First-principles data

At the r2SCAN level, Cs$_2$SnCl$_3$Br [I4mm] shows a length of lattice vector a of 5.550 Å, a lattice constant c of 17.78 Å, a D$_{calc}$ of 3.462 g/cm3 and an average nearest-neighbor distance of 3.022 Å.
According to PET-OMat-S (machine-learned potential), CoAsS [Pmn2$_1$] (initial structure: P21) has an atomic volume of 15.0 Å³/atom. As measured, CoAsS (Pca21) has a volume of 14.49 Å³/atom (diffraction).
At the GW (G0W0@r²SCAN) level, CuBiW$_2$O$_8$ [P1] (P = 10 GPa) shows a theoretical E$_g$ of 0.55 eV. Experimentally, CuBiW2O8 (P1) at ambient pressure has a band gap of 1.8 eV (powder, UV-visible absorption).
According to LAK, ZnMoN$_2$ [P3m1] (remark: doubtful: it includes the strain energy of another functional's geometry) has a ΔE vs. P63/mmc order of 469.0 meV per atom.
At the HSE06 level, ZnPo [Fm-3m] (remark: without LO-TO splitting) shows a highest Γ-point phonon frequency of 54 cm^-1.
At the GW (G0W0@r²SCAN) level, Be$_2$ZnSe$_2$Te [I-4m2] shows a theoretical E$_g$ of 3.28 eV.
According to MACE-MPA-0 (machine-learned potential), ZnIn$_2$GeO$_6$ [P4/mmm] has an atomic volume of 11.4 Å³/atom.
At the PET-OMat-S (machine-learned potential) level, Mn$_3$AlB$_4$ [Pmmm] shows a formation enthalpy of -0.41 eV per atom.
At the r²SCAN+rVV10 level, SnPb$_3$O$_6$ [R3] shows a C$_{33}$ of 33.92 GPa, a C$_{44}$ of 26.03 GPa and a Hill-averaged Poisson ratio of 0.288.
According to HSE12s, ordered Sn$_{0.5}$Si$_{0.5}$O$_2$ [R3m] (remark: doubtful: it includes the strain energy of another functional's geometry) has a ΔE vs. F-43m order of 9.401 meV per atom.
At the PBEsol level, Pb$_2$ZrTaO$_6$ [Fm-3m] shows an atomic volume of 13.7 Å³/atom.
According to r2SCAN, Ba4Zr3S10 [I4/mmm] (-3% uniaxial strain along [110]) has an atomic volume of 26.2 Å³/atom.
According to r2SCAN, Ti$_2$Mo$_8$AlNi [P-1] (P = 9 GPa) has a maximum first-shell Al–neighbour separation r$_{max}$ of 3.145 Å and a dilatation ΔV/V of -3.940 %.
At the PET-MAD-S 1.6 (machine-learned potential) level, Zr$_4$PtIn$_2$Ga [I4mm] shows an atomic volume of 20.2 Å³/atom.
At the HSE06+D3(BJ) level, C$_5$H$_4$Br$_2$OS$_2$ [C2/c] shows a theoretical E$_g$ of 3.67 eV.
According to PBEsol, Co$_4$PtFe [Pmm2] (remark: doubtful) has a magnetocrystalline anisotropy energy (positive for an easy axis) of 0.090 meV per atom and a magnetocrystalline anisotropy constant K (K > 0 for an easy axis) of 1.255 MJ/m³.
At the PET-OMat-S (machine-learned potential) level, Ta$_2$Nb$_2$CrN$_5$ [P-6m2] (remark: without LO-TO splitting) shows a highest Γ-point phonon frequency of 654 cm^-1.
According to PET-OMAD-S (machine-learned potential), CaAg$_2$SnS$_4$ [I222] (remark: doubtful: it relaxed to a cell whose proportions differ from the given one's by over 8%; without LO-TO splitting) has a highest Γ-point phonon frequency of 342 cm^-1.
At the r²SCAN+D3(BJ) level, ordered MoS$_{0.25}$Se$_{1.5}$Te$_{0.25}$ [Cm] shows an atomic volume of 20.8 Å³/atom.
At the r²SCAN+D3(BJ) level, C$_2$H$_2$N$_4$O$_{12}$ [P2$_1$/c] (+2.4% equibiaxial strain in (010), other strain components zero) shows an average nearest-neighbor distance of 1.214 Å, a distance from oxygen to the closest atom in its first coordination shell of 1.188 Å and a maximum first-shell O–neighbour separation r$_{max}$ of 1.479 Å.
According to rev-vdW-DF2, H$_2$Hg$_2$O$_3$ [P-3m1] has a D$_{calc}$ of 8.777 g/cm3, an average nearest-neighbor distance of 1.594 Å, a length of lattice vector a of 3.597 Å, a lattice constant c of 7.620 Å and a mean distance d$_{avg}$ of the 6 nearest atoms from the Hg site of 2.425 Å.
At the PBEsol+SOC level, InMn$_2$Rh$_3$ [P4/mmm] shows a magnetic moment of 1.37 Bohr magnetons per atom.
At the PET-MAD-S 1.6 (machine-learned potential) level, Au2SnSb [P4/mmm] (+0.8% uniaxial strain along [110]) shows an atomic volume of 23.4 Å³/atom.
According to PBE0, Ag$_2$In$_4$BiSbS$_4$ [C222] has a theoretical E$_g$ of 0.56 eV.
At the r2SCAN level, Zr2MnIr2CuAl2 [P-4m2] (P-4m2 order with 33% unlike pairs) shows an atomic volume of 15.1 Å³/atom.
At the PBEsol level, InGa$_6$As$_5$Bi$_2$ [Imm2] shows an atomic volume of 25.9 Å³/atom.
According to SevenNet-0 (machine-learned potential), In$_5$AlP$_3$Sb$_3$ [P3m1] has a lowest ω$_{opt}$(Γ) (< 0 if imaginary) of 19.01 cm^-1.
At the PET-OMat-S (machine-learned potential) level, Fe$_6$InSb [P4/mmm] ((001) biaxial strain, ε = +3.6%) shows a ΔE vs. the undeformed cell of 10.73 meV per atom and a mean biaxial stress (tension positive) of 2.553 GPa.
At the r2SCAN level, CaWO4 [I41/a] (+3% biaxial strain in the (100) plane, other dimensions held) shows a hole effective mass (harmonic mean over directions) of 2.304 m_0, a ΔE vs. the undeformed cell of 11.77 meV per atom and a mean biaxial stress (tension positive) of 4.939 GPa.
At the PBEsol level, YNiAg [Pmma] shows a formation enthalpy of -0.30 eV per atom.
According to GW (G0W0@PBE), WZ AlAs (+2% [0001] uniaxial strain) has a theoretical E$_g$ of 2.16 eV. Experiment gives unstrained AlAs (phase not stated) a band gap of 2.2 eV (at 0 or 4 K).
According to GLLB-SC, CdZn$_5$Se$_4$Te$_2$ [P31m] ((0001) biaxial strain, ε = -1.6%) has a theoretical lowest direct bandgap of 1.643 eV.